First-principles data

wurtzite AlSb (space group P63mc) was studied in r2SCAN meta-GGA, where its volume equals 29.4 Å³/atom. Measurements on AlSb (F-43m) find a volume of 28.86 Å³/atom (diffraction).
The (201) facet of orthorhombic LaPd2Ge (space group Pnma, No. 62) was studied in r2SCAN meta-GGA, where its work function equals 3.65 eV.
The Na_i defect in monoclinic Si4O7 (space group C2/c, No. 15) was studied in the study of a defect (r2SCAN, against HSE06's band edges, with one trapped carrier's self-interaction removed), where its defect's formation energy in mid-gap, under the growth that favours it equals 1.12 eV and its mid-gap cost of interstitial Na from its element equals 0.18 eV.
trigonal RaZn3O4 (space group P3121, No. 152) was studied in r2SCAN+rVV10, where its formation energy equals -1.88 eV/atom.
trigonal Li3IrPt4 (space group P3m1, No. 156) was studied in r2SCAN+rVV10, where its magnetic moment equals 0.00 μB/atom.
The (010) surface of Ga3Al4SbAs6 (space group Imm2) was studied in r2SCAN meta-GGA, where its surface energy equals 0.63 J/m2.
Ba2La2Bi2Sb (space group R-3m) was studied in r2SCAN+rVV10, where its shear modulus equals 12 GPa and its Young's modulus equals 30 GPa.
rhombohedral TiGeF6 (space group R3, No. 146) was studied in r2SCAN meta-GGA, where its density equals 3.08 g/cm³, its energy above competing phases equals 11 meV/atom and its cohesive energy equals 4.80 eV/atom.
MgNb3Ru4 (space group I4/mmm) was studied in r2SCAN meta-GGA, where its calculated band gap equals 0.00 eV.
Within HSE06 hybrid DFT, RbGa3Te4 (space group P2/m) is found to have a calculated least direct gap of 1.27 eV.
TiMoGa6 (space group Cmmm) was studied in r2SCAN meta-GGA, where its volume equals 15.1 Å³/atom.
cubic SrS (space group F-43m, No. 216) was studied in r2SCANh, where its magnetic moment equals 0.00 μB/atom.
Within the study of a defect in HSE06 (on r2SCAN's structures), the Mg_Li defect in tetragonal Na2Li8O5 (space group P4/nmm, No. 129) is found to have a defect's acceptor level by HSE06, above the valence-band top of 5.50 eV, a defect's deepest level by HSE06, from the nearer band edge of 0.27 eV and a dopant donor level below the conduction-band bottom, by HSE06 of 0.27 eV.
Within r2SCAN+U, monoclinic AuWSbO6 (space group C2, No. 5) is found to have a volume of 15.3 Å³/atom.
trigonal (NH4)2W3(S2)6S (space group P31m, No. 157) was studied in HSE06+D3, where its volume equals 18.9 Å³/atom.
Within r2SCAN+rVV10, the (110) surface of Au3TaTe4 (space group P-43m) is found to have a surface energy of 0.55 J/m2.
Within r2SCAN+U, cubic PbCu6O8 (space group Fm-3m, No. 225) is found to have a density of 5.99 g/cm³ and an energy above competing phases of 22 meV/atom. When it is measured, the density is 6.1 g/cm³ (murdochite, calculated from unit cell, X-ray).
orthorhombic ZrGe3 (space group Cmcm, No. 63) was studied in r2SCAN meta-GGA, where its magnetic moment equals 0.00 μB/atom.
The (212) facet of orthorhombic BiMg2VO6 (space group Pnma, No. 62) was studied in r2SCAN meta-GGA, where its surface energy equals 0.85 J/m2.
hexagonal Ti2BO (space group P-6m2, No. 187) was studied in r2SCAN meta-GGA, where its density equals 5.00 g/cm³, its energy above competing phases equals 54 meV/atom, its cohesive energy equals 6.41 eV/atom and its states at Fermi level equals 0.27 per eV per atom.
Within r2SCAN meta-GGA, orthorhombic Ba4Zn5As4O3 (space group Pmna, No. 53) is found to have a shear modulus of 34 GPa and a Young's modulus of 86 GPa.
The (0001) facet of hexagonal Co5Ni2Sn6Sb (space group P6/mmm, No. 191) (slab: large) was studied in r2SCAN meta-GGA, where its adsorption energy of H by r2SCAN equals -0.53 eV, its adsorption energy of S by r2SCAN equals -1.01 eV and its adsorption energy of H less that of S by r2SCAN equals 0.49 eV.
triclinic PtGa5Al3O14 (space group P1, No. 1) was studied in r2SCAN meta-GGA, where its shear modulus equals 112 GPa and its Young's modulus equals 290 GPa.
Within r2SCAN+U, pyrochlore Lu2V2O7 is found to have a bulk modulus of 219 GPa.